Compound	Space group	System	Theory	Remark	Result	expt.
Au	I4/mmm	-	DFT (LDA)	-	atomic volume 17 A^3/atom	Au (Fm-3m): volume 16.96 Å³/atom (diffraction)
Sn₂Ge₃Te₅	C2/m	-	DFT (PBE)	-	a-axis length 14.48 Å; unit cell dimension b 4.348 Å; lattice parameter c 10.66 Å; density 6.215 g/cc; average nearest-neighbour interatomic distance 3.024 Å; ∠(a, c) of the conventional cell 119.5 degrees	-
HfMoN₂	P6̄m2	-	DFT (PBE)	-	E_form -0.9 eV atom⁻¹	-
corundum V₂O₃	R3̄c	(0001) plane strained biaxially by +0.75%	DFT (PBEsol)	doubtful	DOS within ~0.2 eV of EF 0.315 states/eV per atom; near-EF spin polarization 34.00 %	-
HfTiS₄	P4̄m2	16 GPa	DFT (PBE)	-	dilatation ΔV/V -12.29 %	-
beta-Mg₃As₂	P3̄m1	(101̄0) plane strained biaxially by +1%	PBE+D3(BJ)	-	calculated smallest valence-to-conduction band gap at the same k-point 0.848 eV	unstrained Mg3As2 (cubic, Ia-3): band gap 2.6 eV
Ga₄Te₃Se	P3m1	(0001) plane strained biaxially by +1.5%	HSE06@PBE	-	calculated bandgap 0.2 eV	-
Cu₂CdSnO₄	P3̄m1	1 GPa	PBE+D3(BJ)	-	dilatation ΔV/V -1.848 %	-
MoReTe₄	C2/m	-2.4% uniaxial deformation along [010]	rev-vdW-DF2	doubtful	strain energy 3.669 meV/atom	-
Sc₂TaNbN₄	P3m1	5 GPa	DFT (PBE)	-	a-axis length 3.069 Å; lattice parameter c 21.12 Å; density 8.096 g/cc; average nearest-neighbour interatomic distance 2.194 Å; minimum first-shell coordination distance d_min of Nb 2.134 Å; first-shell Nb bond distance (max.) 2.260 Å	-
LiI	Fm-3m	at 4 GPa	B3LYP	-	calculated bandgap 5.9 eV	LiI (Fm-3m) at ambient pressure: band gap 5.9 eV
EuGe₂	P6/mmm	(0001) plane strained biaxially by +3%	DFT (LDA)	doubtful	DOS within ~0.2 eV of EF 0.856 states/eV per atom; near-EF spin polarization 53.83 %	-
Ga3AlP2As2	Cm	+1.5% uniaxial strain along [001]	r²SCAN+D4	-	strain energy 1.984 meV/atom; σ_uniaxial (tensile > 0) 1.994 GPa	-
ZnSnN₂	P6̄m2	-	DFT (r2SCAN)	doubtful: it includes the strain energy of another functional's geometry	E_form 0.6 eV atom⁻¹	-
ThGa2	I41/amd	+1.6% biaxial strain in the (001) plane	AM05	-	atomic volume 22 A^3/atom	unstrained ThGa2 (I41/amd): volume 21.95 Å³/atom (diffraction)
NiIn₃	Immm	-	DFT (PBEsol)	-	DOS within ~0.2 eV of EF 0.446 states/eV per atom; mean Fermi speed 8.669 10⁵ m/s	-
As₃Sb	Pm	-0.8% uniaxial deformation along [001]	RPBE+D3	-	calculated bandgap 0.0 eV	-
HfNb₂N₃	P3̄m1	2.5 GPa	DFT (r2SCAN)	-	a-axis length 3.130 Å; lattice parameter c 7.705 Å; density 10.32 g/cc; average nearest-neighbour interatomic distance 2.208 Å; minimum first-shell coordination distance d_min of Nb 2.209 Å; first-shell Nb bond distance (max.) 2.235 Å	-
2H-AlN	-	-	DFT (PBEsol)	-	density 3.253 g/cc; average nearest-neighbour interatomic distance 1.891 Å; a-axis length 3.114 Å; lattice parameter c 4.984 Å; average of the 4 shortest interatomic distances from the N site 1.895 Å	density 3.3 g/cm³ (ceramic, 99% purity), a = 3.111, c = 4.974 Å (hexagonal, ceramic, after sintering at 4.95 GPa and 1700 C, X-ray diffraction)
wurtzite MgSe	-	-	DFT (PBE)	-	calculated bandgap 2.6 eV	MgSe (zinc blende, F-43m): band gap 4.05 eV (300 K)
Y2Al3BN6	Cm	at 3 GPa	PET-OMat-S+D3(BJ) (machine-learned potential)	-	atomic volume 12 A^3/atom	-
3R-TaS2	R3m	-	DFT (LDA)	-	elastic stiffness coefficient c13 13.67 GPa; elastic stiffness coefficient c33 72.19 GPa; elastic stiffness coefficient c44 17.14 GPa; Poisson's ratio (Voigt–Reuss–Hill average) 0.254	-
In₅Ga₃	Pmmm	-	DFT (PBEsol)	-	DOS within ~0.2 eV of EF 0.426 states/eV per atom	-
elpasolite (K₂NaAlF₆)	-	(110) plane strained biaxially by +1%	PBE+D3	-	strain energy 0.415 meV/atom; average of the two in-plane principal stresses (tension taken as positive) 0.878 GPa	-